Relaxed structures from a DFT study of Rh on Mg's site in MgF2 (P42/mnm)

They can include metastable forms and reference structures, such as a clean host or a free molecule. Learned potentials proposed many of the starting structures, and made any amorphous part.

A periodic cell (F52Mg25Rh, charge +1), relaxed in r2SCAN with forces of up to 0.42 eV/Å left:
78
Lattice="9.2388 0 -3.0447 0 4.6194 -9.1341 4.6194 9.2388 0" pbc="T T T"
Mg 6.883 6.973 -10.654
F 10.168 8.312 -10.66
F 10.151 12.942 -10.657
F 8.332 5.527 -10.636
F 8.352 10.119 -10.646
Mg 11.51 11.515 -10.619
F 10.635 6.011 -9.151
Mg 4.628 4.62 -9.135
Mg 9.24 4.616 -9.05
F 1.409 6.021 -9.136
F 6.031 6.015 -9.144
F 3.214 7.833 -9.138
F 7.852 7.813 -9.144
Mg 9.259 9.202 -9.125
Mg 4.61 9.254 -9.138
F 10.634 10.625 -9.109
F 6.013 10.665 -9.139
F 7.827 12.464 -9.139
F 12.458 12.467 -9.145
F 0.911 3.712 -7.597
F 5.527 3.707 -7.609
F 3.707 5.535 -7.625
F 8.318 5.521 -7.585
Mg 6.927 6.932 -7.605
Mg 2.356 6.96 -7.58
F 5.532 8.337 -7.634
F 10.16 8.312 -7.601
F 8.348 10.122 -7.615
F 3.701 10.159 -7.62
F 12.955 10.165 -7.636
Mg 6.983 11.505 -7.617
Mg 11.546 11.552 -7.6
F 3.208 3.231 -6.106
F 7.843 3.203 -6.069
Mg 4.613 4.632 -6.095
Mg 9.232 4.609 -6.065
F 6.015 6.023 -6.09
F 10.631 6.005 -6.106
F 7.849 7.834 -6.087
F 3.232 7.853 -6.071
Mg 4.632 9.248 -6.113
Mg 9.25 9.225 -6.082
F 10.654 10.627 -6.072
F 6.019 10.656 -6.109
Mg 2.318 2.305 -4.578
Mg 6.88 2.352 -4.561
F 5.515 3.735 -4.563
F 10.162 3.697 -4.557
F 3.703 5.545 -4.577
Mg 2.312 6.929 -4.566
Mg 6.936 6.926 -4.573
Mg 11.508 6.899 -4.597
F 5.545 8.336 -4.593
F 10.157 8.322 -4.554
F 12.952 10.149 -4.586
F 8.336 10.15 -4.569
F 0.908 3.692 -4.542
F 8.331 5.52 -4.545
F 3.229 3.232 -3.07
Mg 4.604 4.655 -3.054
Mg 4.623 9.24 -3.127
Rh 13.85 9.238 -3.05
F 1.406 1.389 -3.033
F 6.035 1.394 -3.038
F 7.85 3.193 -3.039
Mg 9.252 4.604 -3.04
F 6.011 6.045 -3.034
F 10.648 6.024 -3.04
F 3.228 7.846 -3.027
F 7.833 7.842 -3.033
F 12.454 7.835 -3.04
Mg 9.236 9.238 -3.043
Mg 2.353 2.343 -1.56
F 3.712 0.916 -1.521
F 5.511 3.738 -1.532
F 3.695 5.544 -1.518
Mg 6.981 6.884 -1.525
F 5.534 8.332 -1.541

A periodic cell (F52Mg25Rh, charge +3), relaxed in r2SCAN with forces of up to 0.17 eV/Å left:
78
Lattice="9.2388 0 -3.0447 0 4.6194 -9.1341 4.6194 9.2388 0" pbc="T T T"
F 8.357 5.498 -10.715
Mg 6.839 7.014 -10.662
F 10.186 8.288 -10.667
F 10.167 12.943 -10.67
F 8.375 10.089 -10.635
Mg 11.463 11.478 -10.575
F 6.047 6.008 -9.16
F 10.627 6.004 -9.175
F 7.872 7.77 -9.161
F 12.462 12.478 -9.165
Mg 4.641 4.614 -9.142
F 1.343 5.956 -9.136
F 3.2 7.816 -9.141
Mg 9.272 9.163 -9.118
Mg 4.595 9.263 -9.145
F 10.622 10.608 -9.067
F 5.999 10.683 -9.14
F 7.828 12.465 -9.143
Mg 9.238 4.62 -9.006
F 0.888 3.741 -7.665
F 5.533 3.712 -7.604
F 3.69 5.531 -7.644
F 8.298 5.508 -7.562
Mg 6.923 6.934 -7.61
F 5.53 8.343 -7.648
F 10.166 8.295 -7.585
F 8.355 10.082 -7.613
F 3.691 10.177 -7.634
F 12.962 10.182 -7.647
Mg 7.025 11.469 -7.633
Mg 11.547 11.557 -7.588
Mg 2.401 6.991 -7.548
F 3.19 3.24 -6.129
Mg 4.598 4.638 -6.105
F 6.002 6.034 -6.094
F 10.619 5.984 -6.134
F 7.861 7.824 -6.084
Mg 9.265 9.22 -6.073
Mg 4.638 9.269 -6.131
F 6.006 10.686 -6.134
F 7.856 3.171 -6.044
Mg 9.225 4.588 -6.047
F 3.244 7.873 -6.045
F 10.673 10.618 -6.049
Mg 2.316 2.3 -4.59
F 5.508 3.775 -4.565
F 3.696 5.563 -4.593
Mg 2.312 6.929 -4.567
Mg 6.94 6.924 -4.569
Mg 11.461 6.866 -4.631
F 5.564 8.35 -4.616
F 8.33 10.145 -4.574
Mg 6.838 2.388 -4.545
F 0.901 3.676 -4.531
F 10.172 3.681 -4.544
F 8.333 5.515 -4.53
F 10.173 8.326 -4.534
F 12.976 10.118 -4.511
Mg 4.625 9.238 -3.172
F 3.241 3.25 -3.111
Mg 4.591 4.694 -3.06
F 1.401 1.379 -3.013
F 6.035 1.392 -3.035
F 7.864 3.174 -3.038
Mg 9.267 4.594 -3.033
F 10.663 6.042 -3.037
F 5.991 6.088 -3.018
F 7.817 7.849 -3.018
F 3.236 7.853 -3.003
F 12.519 7.903 -3.041
Mg 9.223 9.243 -3.036
Mg 2.399 2.379 -1.603
F 3.696 0.914 -1.508
F 5.488 3.769 -1.543
F 3.677 5.57 -1.512
Mg 7.024 6.843 -1.516
F 5.508 8.36 -1.464
Rh 0.005 -0.001 -0.001

A periodic cell (F52Mg25Rh, charge +3, atomic moments summing to 1.9 μB), relaxed in r2SCAN with forces of up to 0.13 eV/Å left:
78
Lattice="9.2388 0 -3.0447 0 4.6194 -9.1341 4.6194 9.2388 0" pbc="T T T"
F 8.355 5.498 -10.708
Mg 6.83 7.021 -10.657
F 10.188 8.287 -10.667
F 10.166 12.94 -10.668
F 8.381 10.088 -10.634
Mg 11.455 11.469 -10.564
F 6.041 6.01 -9.16
F 10.626 6.003 -9.175
F 7.867 7.774 -9.16
F 12.459 12.479 -9.165
Mg 4.64 4.617 -9.141
F 1.337 5.952 -9.137
F 3.198 7.816 -9.142
Mg 9.271 9.158 -9.117
Mg 4.597 9.265 -9.146
F 10.623 10.601 -9.061
F 6.002 10.685 -9.142
F 7.828 12.464 -9.144
Mg 9.236 4.618 -8.991
F 0.888 3.739 -7.663
F 12.965 10.184 -7.651
F 5.529 3.71 -7.604
F 3.688 5.535 -7.644
F 8.297 5.509 -7.558
Mg 6.921 6.934 -7.611
F 5.527 8.342 -7.649
F 10.166 8.29 -7.584
F 8.359 10.08 -7.612
F 3.689 10.178 -7.636
Mg 7.034 11.461 -7.633
Mg 11.548 11.557 -7.584
Mg 2.409 7 -7.54
F 3.191 3.24 -6.131
Mg 4.596 4.639 -6.107
F 6.003 6.033 -6.093
F 10.618 5.981 -6.137
F 7.861 7.824 -6.085
Mg 9.267 9.219 -6.072
Mg 4.642 9.271 -6.133
F 6.012 10.682 -6.138
F 7.851 3.176 -6.04
Mg 9.221 4.587 -6.045
F 3.245 7.877 -6.041
F 10.672 10.618 -6.047
Mg 2.314 2.3 -4.594
F 5.503 3.778 -4.565
F 3.697 5.567 -4.594
Mg 2.312 6.929 -4.567
Mg 6.942 6.924 -4.567
Mg 11.454 6.858 -4.638
F 5.566 8.349 -4.62
F 8.333 10.147 -4.574
Mg 6.828 2.397 -4.545
F 0.898 3.673 -4.527
F 10.174 3.679 -4.543
F 8.337 5.515 -4.528
F 10.175 8.323 -4.534
F 12.974 10.12 -4.516
Mg 4.627 9.239 -3.187
F 3.24 3.256 -3.117
Mg 4.591 4.699 -3.061
F 1.403 1.379 -3.014
F 6.035 1.393 -3.034
F 7.861 3.172 -3.036
Mg 9.266 4.592 -3.032
F 10.665 6.041 -3.036
F 5.996 6.083 -3.019
F 7.822 7.847 -3.018
F 3.236 7.854 -3.003
F 12.527 7.906 -3.04
Mg 9.223 9.241 -3.037
Mg 2.407 2.388 -1.614
F 3.696 0.918 -1.51
F 5.482 3.769 -1.544
F 3.674 5.57 -1.511
Mg 7.033 6.837 -1.521
F 5.509 8.359 -1.472
Rh 4.623 9.238 -0.002

A periodic cell (F52Mg25Rh, charge -1, atomic moments summing to 2 μB), relaxed in r2SCAN with forces of up to 0.31 eV/Å left:
78
Lattice="9.2388 0 -3.0447 0 4.6194 -9.1341 4.6194 9.2388 0" pbc="T T T"
F 8.338 10.121 -10.651
Mg 6.891 6.949 -10.636
F 10.15 8.327 -10.631
Mg 11.506 11.512 -10.63
F 10.129 12.94 -10.624
F 8.211 5.63 -10.348
Rh 0.003 4.62 -9.134
Mg 4.588 4.64 -9.132
Mg 9.234 4.621 -9.097
F 10.655 6.043 -9.113
F 5.93 6.078 -9.1
F 1.589 6.183 -9.139
F 3.277 7.905 -9.135
F 7.782 7.904 -9.102
Mg 9.231 9.22 -9.125
Mg 4.637 9.288 -9.132
F 6.047 10.647 -9.136
F 10.617 10.618 -9.111
F 7.852 12.447 -9.132
F 12.435 12.441 -9.114
F 12.948 10.156 -7.652
F 5.524 3.725 -7.633
F 3.718 5.535 -7.577
F 8.324 5.55 -7.573
Mg 6.918 6.934 -7.611
Mg 2.349 6.965 -7.592
F 5.532 8.347 -7.607
F 10.145 8.324 -7.602
F 3.71 10.148 -7.591
F 8.332 10.135 -7.615
Mg 6.961 11.534 -7.595
Mg 11.54 11.55 -7.606
F 1.026 3.614 -7.299
F 3.306 3.168 -6.058
F 7.778 3.287 -6.114
Mg 4.636 4.613 -6.09
Mg 9.226 4.611 -6.086
F 6.022 6.019 -6.087
F 10.629 6.001 -6.106
F 7.841 7.839 -6.091
F 3.234 7.857 -6.072
Mg 4.637 9.246 -6.093
Mg 9.227 9.245 -6.088
F 6.085 10.571 -6.064
F 10.557 10.689 -6.12
F 12.837 10.244 -4.879
Mg 2.323 2.307 -4.572
Mg 6.901 2.324 -4.583
F 5.531 3.723 -4.563
F 10.152 3.709 -4.587
F 3.719 5.534 -4.575
F 8.33 5.511 -4.571
Mg 2.312 6.929 -4.567
Mg 6.945 6.924 -4.567
Mg 11.514 6.892 -4.586
F 5.539 8.308 -4.605
F 10.145 8.322 -4.601
F 0.915 3.701 -4.526
F 8.339 10.132 -4.546
F 1.428 1.417 -3.065
F 3.246 3.239 -3.067
Mg 4.632 4.637 -3.053
F 6.081 5.954 -3.076
F 3.208 7.815 -3.065
F 7.933 7.779 -3.078
Mg 4.629 9.237 -3.081
F 6.011 1.41 -3.046
F 7.816 3.21 -3.042
Mg 9.226 4.569 -3.046
F 10.585 5.952 -3.044
F 12.274 7.675 -3.039
Mg 9.275 9.217 -3.047
F 5.653 8.229 -1.829
F 3.734 0.917 -1.555
Mg 2.356 2.345 -1.549
F 5.526 3.736 -1.527
F 3.713 5.531 -1.547
Mg 6.972 6.909 -1.543

A periodic cell (F52Mg25Rh, charge -3), relaxed in r2SCAN with forces of up to 0.19 eV/Å left:
78
Lattice="9.2388 0 -3.0447 0 4.6194 -9.1341 4.6194 9.2388 0" pbc="T T T"
F 8.279 9.953 -10.818
Mg 11.537 11.58 -10.666
Mg 6.871 6.887 -10.642
F 10.139 12.994 -10.63
F 8.198 5.584 -10.461
F 10.253 8.49 -10.413
F 6.123 10.37 -9.151
Rh 5.998 13.465 -9.169
Mg 4.233 4.532 -9.133
Mg 9.164 4.707 -9.126
F 5.877 6.063 -9.098
F 3.243 7.786 -9.126
F 7.782 7.879 -9.094
Mg 4.598 9.181 -9.137
Mg 9.14 9.404 -9.107
F 10.709 10.651 -9.107
F 8.453 11.721 -9.117
F 12.484 12.452 -9.115
F 10.551 6.143 -9.048
F 12.905 10.165 -7.653
Mg 6.969 11.543 -7.693
F 5.527 3.796 -7.616
F 8.254 5.551 -7.583
Mg 2.188 6.891 -7.627
Mg 6.858 6.922 -7.615
Mg 11.542 6.995 -7.616
F 5.494 8.312 -7.568
F 10.163 8.418 -7.583
F 3.705 10.137 -7.634
Mg 11.515 11.607 -7.618
F 3.728 5.625 -7.452
F 8.188 9.982 -7.457
F 1.213 3.844 -7.127
F 3.372 3.111 -6.06
F 7.804 3.278 -6.119
Mg 4.631 4.623 -6.071
Mg 9.213 4.693 -6.109
F 10.589 6.133 -6.11
F 3.236 7.843 -6.069
F 7.863 7.755 -6.056
Mg 4.593 9.263 -6.104
F 5.987 10.665 -6.1
F 10.532 10.716 -6.123
F 6.02 6.019 -6.032
Mg 9.223 9.209 -6.049
F 10.296 3.883 -4.771
F 12.828 10.194 -4.815
Mg 6.926 2.298 -4.579
Mg 2.294 2.351 -4.601
F 5.542 3.732 -4.562
F 3.672 5.516 -4.55
F 5.54 8.344 -4.637
F 10.184 8.348 -4.585
F 0.905 3.792 -4.546
F 8.309 5.45 -4.549
Mg 6.947 6.901 -4.513
Mg 11.567 6.923 -4.539
F 8.271 10.085 -4.547
F 5.983 1.408 -3.096
F 1.319 1.51 -3.134
F 3.234 3.204 -3.087
F 7.746 3.206 -3.058
F 8.02 7.707 -3.081
F 3.259 7.805 -3.059
Mg 4.576 9.298 -3.083
F 10.166 2.284 -3.041
Mg 9.371 4.334 -3.037
Mg 4.611 4.598 -3.042
F 10.61 5.945 -3.042
F 6.003 5.992 -3.037
F 12.385 7.74 -3.042
Mg 9.278 9.219 -3.044
F 5.854 8.398 -2.061
F 3.763 1.007 -1.666
Mg 2.205 2.233 -1.497
F 5.48 3.661 -1.547
F 3.692 5.487 -1.533
Mg 7.034 6.874 -1.466

A periodic cell (F52Mg25Rh, charge -2, atomic moments summing to 1 μB), relaxed in r2SCAN with forces of up to 0.23 eV/Å left:
78
Lattice="9.2388 0 -3.0447 0 4.6194 -9.1341 4.6194 9.2388 0" pbc="T T T"
Mg 6.919 6.928 -10.651
F 8.344 10.118 -10.704
Mg 11.551 11.573 -10.657
F 10.209 13.021 -10.666
F 10.147 8.36 -10.621
F 8.227 5.613 -10.443
Mg 4.639 9.237 -9.15
Mg 4.618 4.622 -9.13
Mg 9.147 4.72 -9.076
F 5.944 6.076 -9.093
F 10.606 6.098 -9.087
F 1.484 6.196 -9.147
F 3.24 7.891 -9.143
F 7.798 7.881 -9.092
Mg 9.192 9.284 -9.128
F 6.258 10.272 -9.142
F 10.636 10.646 -9.136
F 8.265 12.187 -9.123
F 12.423 12.479 -9.098
Rh 5.378 13.164 -9.136
F 12.913 10.192 -7.692
Mg 6.942 11.563 -7.692
F 5.597 3.809 -7.585
F 3.688 5.521 -7.589
Mg 2.286 6.946 -7.609
Mg 6.895 6.959 -7.588
Mg 11.532 6.954 -7.614
F 5.466 8.283 -7.588
F 10.134 8.355 -7.606
F 8.33 10.119 -7.557
F 3.722 10.161 -7.627
Mg 11.518 11.582 -7.61
F 8.289 5.583 -7.532
F 1.058 3.677 -7.03
F 3.34 3.155 -6.074
F 7.801 3.28 -6.103
Mg 4.623 4.63 -6.082
Mg 9.22 4.644 -6.062
F 10.622 6.042 -6.085
F 7.826 7.848 -6.06
F 3.207 7.859 -6.092
Mg 4.614 9.259 -6.119
Mg 9.222 9.255 -6.072
F 6.069 10.577 -6.098
F 10.57 10.697 -6.118
F 5.998 6.046 -6.05
F 12.852 10.234 -4.794
Mg 2.291 2.344 -4.615
Mg 6.928 2.313 -4.567
F 5.536 3.724 -4.572
F 10.154 3.743 -4.583
F 3.696 5.536 -4.564
F 8.318 5.537 -4.565
Mg 11.556 6.947 -4.577
F 5.499 8.343 -4.642
F 10.144 8.346 -4.59
F 0.896 3.759 -4.49
Mg 6.91 6.957 -4.514
F 8.31 10.141 -4.538
F 5.977 1.439 -3.06
F 1.383 1.463 -3.105
F 3.222 3.233 -3.071
Mg 4.633 4.615 -3.053
F 6.082 5.925 -3.054
F 10.606 5.993 -3.054
F 12.35 7.722 -3.057
F 3.167 7.864 -3.095
Mg 4.54 9.333 -3.107
F 7.812 3.241 -3.046
Mg 9.236 4.595 -3.045
F 7.944 7.784 -3.046
Mg 9.261 9.239 -3.044
F 5.611 8.219 -2.1
F 5.477 3.647 -1.556
F 3.727 5.533 -1.552
F 3.702 0.899 -1.532
Mg 2.302 2.319 -1.549
Mg 6.95 6.935 -1.445

A periodic cell (F52Mg25Rh, atomic moments summing to 1 μB), relaxed in r2SCAN with forces of up to 0.34 eV/Å left:
78
Lattice="9.2388 0 -3.0447 0 4.6194 -9.1341 4.6194 9.2388 0" pbc="T T T"
Mg 6.913 6.949 -10.656
F 10.164 8.325 -10.654
F 8.344 10.135 -10.651
F 10.148 12.943 -10.651
Mg 11.533 11.53 -10.628
F 8.322 5.552 -10.547
Mg 4.617 4.627 -9.134
Mg 9.262 4.604 -9.066
F 6.016 6.028 -9.135
F 10.646 6.035 -9.127
F 1.463 6.068 -9.134
F 7.841 7.84 -9.136
F 3.232 7.852 -9.136
Mg 9.252 9.218 -9.13
Mg 4.628 9.257 -9.136
F 10.632 10.629 -9.124
F 6.028 10.654 -9.133
F 7.835 12.463 -9.131
F 12.44 12.474 -9.128
F 12.953 10.172 -7.665
F 5.523 3.721 -7.627
F 3.717 5.538 -7.605
F 8.342 5.547 -7.592
Mg 6.934 6.931 -7.611
Mg 2.343 6.95 -7.588
F 5.535 8.328 -7.627
F 10.161 8.325 -7.603
F 8.338 10.122 -7.625
F 3.718 10.156 -7.612
Mg 6.973 11.519 -7.588
Mg 11.541 11.56 -7.61
F 1.004 3.616 -7.347
F 3.291 3.181 -6.064
F 7.792 3.287 -6.112
Mg 4.632 4.621 -6.09
Mg 9.233 4.621 -6.073
F 6.028 6.022 -6.09
F 10.638 6.011 -6.096
F 7.846 7.841 -6.088
F 3.236 7.852 -6.08
Mg 4.641 9.242 -6.105
Mg 9.242 9.241 -6.087
F 6.083 10.576 -6.065
F 10.584 10.681 -6.114
F 12.871 10.248 -4.831
Mg 2.334 2.304 -4.567
Mg 6.901 2.344 -4.59
F 5.536 3.741 -4.552
F 10.156 3.706 -4.565
F 3.713 5.537 -4.575
Mg 2.318 6.932 -4.566
Mg 6.939 6.931 -4.567
Mg 11.532 6.915 -4.589
F 5.532 8.316 -4.586
F 10.156 8.325 -4.572
F 8.351 10.141 -4.551
F 0.923 3.692 -4.513
F 8.34 5.535 -4.55
F 3.242 3.234 -3.052
F 3.227 7.83 -3.051
Mg 4.613 9.259 -3.112
F 1.434 1.39 -3.05
F 6.039 1.399 -3.046
F 7.846 3.208 -3.044
Mg 4.622 4.645 -3.047
Mg 9.246 4.607 -3.041
F 6.034 6.022 -3.042
F 10.642 6.012 -3.041
F 7.859 7.834 -3.043
F 12.409 7.796 -3.041
Mg 9.256 9.237 -3.042
F 5.553 8.312 -1.632
F 3.726 0.92 -1.525
Mg 2.341 2.333 -1.548
F 5.53 3.728 -1.526
F 3.71 5.539 -1.523
Mg 6.96 6.914 -1.521
Rh 4.627 9.235 -0.006

A periodic cell (F52Mg25Rh, charge +2, atomic moments summing to 1 μB), relaxed in r2SCAN with forces of up to 0.89 eV/Å left:
78
Lattice="9.2388 0 -3.0447 0 4.6194 -9.1341 4.6194 9.2388 0" pbc="T T T"
F 8.351 5.501 -10.693
Mg 6.844 7.008 -10.653
F 10.181 8.29 -10.668
F 10.162 12.939 -10.668
F 8.375 10.096 -10.636
Mg 11.471 11.481 -10.575
F 6.044 6.008 -9.158
F 10.63 6.003 -9.172
F 7.864 7.784 -9.157
F 12.46 12.476 -9.162
Mg 4.641 4.615 -9.137
F 1.357 5.967 -9.136
F 3.196 7.82 -9.143
Mg 9.272 9.168 -9.115
Mg 4.602 9.258 -9.144
F 10.629 10.605 -9.078
F 6.005 10.683 -9.143
F 7.823 12.468 -9.147
Mg 9.24 4.616 -9.003
F 0.889 3.73 -7.653
F 5.525 3.704 -7.607
F 3.694 5.536 -7.644
F 8.307 5.512 -7.57
Mg 6.925 6.933 -7.602
F 5.526 8.341 -7.649
F 10.165 8.294 -7.589
F 8.361 10.095 -7.616
F 3.697 10.177 -7.635
F 12.963 10.182 -7.649
Mg 7.027 11.473 -7.628
Mg 11.543 11.554 -7.587
Mg 2.397 6.987 -7.549
F 3.189 3.245 -6.127
Mg 4.605 4.642 -6.103
Mg 9.22 4.596 -6.051
F 6.008 6.029 -6.093
F 10.624 5.985 -6.126
F 7.855 7.828 -6.085
F 3.239 7.872 -6.052
Mg 9.258 9.214 -6.074
Mg 4.643 9.261 -6.126
F 10.672 10.613 -6.052
F 6.015 10.677 -6.133
F 7.847 3.182 -6.045
Mg 2.32 2.303 -4.59
Mg 6.836 2.384 -4.55
F 5.501 3.762 -4.562
F 3.698 5.563 -4.588
Mg 2.312 6.928 -4.567
Mg 6.938 6.924 -4.575
Mg 11.466 6.87 -4.63
F 5.556 8.346 -4.607
F 8.338 10.153 -4.572
F 0.9 3.675 -4.529
F 10.167 3.682 -4.543
F 8.338 5.517 -4.529
F 10.17 8.322 -4.533
F 12.967 10.128 -4.532
Mg 4.624 9.242 -3.173
F 3.233 3.252 -3.098
Mg 4.59 4.688 -3.062
F 1.404 1.38 -3.018
F 6.04 1.389 -3.031
F 7.856 3.176 -3.035
Mg 9.261 4.598 -3.035
F 10.668 6.038 -3.035
F 5.999 6.072 -3.021
F 7.82 7.848 -3.02
F 3.233 7.854 -3.006
F 12.509 7.893 -3.037
Mg 9.22 9.242 -3.04
Mg 2.389 2.374 -1.601
F 3.701 0.918 -1.51
F 5.488 3.76 -1.542
F 3.683 5.568 -1.508
Mg 7.02 6.848 -1.526
F 5.512 8.35 -1.485
Rh 0.007 0.015 -0.012

A periodic cell (F128Mg63Rh, charge +1), relaxed in r2SCAN with forces of up to 0.11 eV/Å left:
192
Lattice="-9.2388 -9.2388 0 9.2388 -9.2388 0 0 -9.2388 12.1788" pbc="T T T"
Rh 0.001 -18.475 0.002
F -1.382 -15.291 0
Mg 0.003 -13.856 0
F -3.223 -12.462 0
F 1.407 -12.47 0
F -6.051 -10.621 0.001
F -1.402 -10.642 0
F 3.23 -10.647 0
Mg -4.615 -9.236 0
Mg 0 -9.239 0
Mg 4.614 -9.242 0
F 6.05 -7.856 -0.001
F -7.834 -7.836 0.001
F -3.23 -7.832 0
F 1.401 -7.836 0.001
F -6.031 -6.033 0
F -1.408 -6.008 0
F 3.222 -6.016 0
Mg -4.62 -4.62 0
Mg -0.004 -4.623 0
Mg 4.619 -4.62 0
F -3.208 -3.207 0
F 1.381 -3.186 0
F -1.402 -1.404 0.001
F -0.9 -17.578 1.531
Mg -2.346 -16.132 1.524
F -3.717 -14.761 1.519
F 0.911 -14.787 1.519
F -5.522 -12.957 1.519
F -0.916 -12.966 1.52
F 3.714 -12.955 1.524
Mg -6.891 -11.586 1.525
Mg 2.311 -11.55 1.521
Mg -2.309 -11.549 1.52
F -3.725 -10.156 1.52
F 0.912 -10.152 1.515
F -8.337 -10.141 1.532
F 5.547 -10.149 1.518
F -5.547 -8.33 1.519
F -0.914 -8.327 1.515
F 3.725 -8.322 1.52
Mg -2.311 -6.928 1.521
Mg 2.309 -6.928 1.52
F -3.715 -5.524 1.524
F 0.916 -5.512 1.52
F -0.91 -3.691 1.519
Mg 2.347 -16.132 1.564
Mg 6.892 -11.585 1.563
F -3.196 -17.089 3.035
F 1.391 -17.087 3.035
F -1.388 -15.283 3.035
Mg 0.001 -13.86 3.046
F -3.222 -12.462 3.038
F 1.404 -12.469 3.038
F -7.85 -12.435 3.036
F -6.042 -10.628 3.036
F -1.401 -10.641 3.036
F 3.229 -10.643 3.038
F 7.847 -10.631 3.035
Mg -4.62 -9.239 3.047
Mg 0 -9.239 3.028
Mg 4.619 -9.239 3.046
F -3.229 -7.834 3.038
F 1.4 -7.837 3.036
F -1.405 -6.009 3.038
F 3.222 -6.017 3.038
Mg -0.001 -4.618 3.047
Mg 0 -18.478 3.133
F 3.224 -15.256 3.074
Mg -4.619 -13.859 3.052
Mg 4.619 -13.859 3.058
F 6.015 -12.462 3.073
F 0.912 -10.152 4.545
F -0.913 -8.326 4.546
F 0.913 -19.391 4.597
F -0.913 -17.566 4.597
F 3.698 -17.574 4.565
Mg -2.314 -16.165 4.58
Mg 2.307 -16.171 4.589
F -3.707 -14.77 4.561
F 0.905 -14.78 4.565
F 5.53 -14.769 4.572
F -0.914 -12.956 4.562
F -5.531 -12.947 4.561
F 3.709 -12.948 4.572
F 8.334 -12.937 4.565
Mg -6.925 -11.553 4.58
Mg -2.31 -11.55 4.557
Mg 2.311 -11.551 4.56
Mg 6.93 -11.547 4.588
F -3.716 -10.153 4.563
F 5.54 -10.143 4.565
F 3.716 -8.325 4.563
Mg -2.312 -6.928 4.56
Mg 2.31 -6.928 4.557
F 0.913 -5.523 4.563
Mg 0 -9.239 6.049
F 1.4 -21.699 6.096
F -1.398 -19.875 6.101
F 3.221 -19.878 6.096
Mg 0 -18.478 6.131
F -3.221 -17.078 6.096
F 1.396 -17.081 6.101
F -6.019 -15.258 6.08
F -1.4 -15.257 6.096
F 3.219 -15.258 6.1
Mg -4.619 -13.858 6.087
Mg 0 -13.858 6.09
Mg 4.619 -13.859 6.092
F -3.22 -12.459 6.08
F 1.399 -12.46 6.083
F 6.019 -12.459 6.099
F -1.397 -10.636 6.078
F 3.221 -10.639 6.083
Mg -4.62 -9.239 6.09
Mg 4.619 -9.239 6.09
F -3.222 -7.839 6.083
F 1.397 -7.842 6.078
F -1.4 -6.018 6.083
Mg 0 -4.62 6.09
F -0.914 -22.194 7.616
Mg -2.311 -20.789 7.622
Mg 2.311 -20.79 7.619
F -3.716 -19.392 7.616
F 0.912 -19.392 7.633
F -5.54 -17.574 7.614
F -0.913 -17.565 7.634
F 3.715 -17.564 7.616
Mg -6.931 -16.17 7.591
Mg -2.312 -16.166 7.619
Mg 2.31 -16.167 7.622
Mg 6.925 -16.164 7.599
F -8.335 -14.78 7.614
F -3.709 -14.769 7.607
F 0.913 -14.761 7.616
F 5.531 -14.771 7.618
F -5.53 -12.949 7.607
F -0.905 -12.938 7.614
F 3.707 -12.947 7.618
Mg 2.314 -11.553 7.599
Mg -2.308 -11.546 7.591
F 0.913 -10.152 7.582
F -3.699 -10.143 7.614
F -0.913 -8.327 7.583
Mg 0.001 -9.24 9.047
Mg 0.001 -23.099 9.133
F -3.223 -21.701 9.141
F 1.404 -21.708 9.141
F -1.401 -19.88 9.143
F 3.229 -19.883 9.141
Mg -4.62 -18.478 9.133
Mg 4.619 -18.478 9.133
F -7.847 -17.087 9.144
F -3.23 -17.073 9.141
F 1.4 -17.076 9.143
F 6.042 -17.089 9.143
F -6.015 -15.255 9.107
F 3.222 -15.255 9.142
F 7.85 -15.282 9.144
F -1.405 -15.248 9.142
Mg -4.619 -13.858 9.121
Mg -0.001 -13.857 9.133
Mg 4.619 -13.858 9.127
F -3.224 -12.461 9.106
F 1.388 -12.435 9.144
F -1.391 -10.631 9.144
F 3.196 -10.628 9.144
Mg 0 -18.478 9.151
F 8.339 -17.576 10.647
Mg -6.892 -16.133 10.616
Mg -2.347 -11.584 10.616
F 0.91 -24.026 10.66
F -0.917 -22.205 10.66
F 3.715 -22.193 10.656
Mg -2.31 -20.789 10.66
Mg 2.311 -20.79 10.658
F -3.726 -19.395 10.659
F 0.913 -19.391 10.664
F 5.547 -19.387 10.66
F -5.547 -17.569 10.661
F -0.913 -17.565 10.664
F 3.724 -17.561 10.659
Mg -2.311 -16.167 10.658
Mg 2.309 -16.168 10.66
Mg 6.891 -16.131 10.655
F -3.714 -14.763 10.656
F 0.916 -14.751 10.659
F 5.521 -14.76 10.66
F 3.718 -12.956 10.661
F -0.911 -12.93 10.661
Mg 2.347 -11.585 10.655
F 0.902 -10.139 10.65
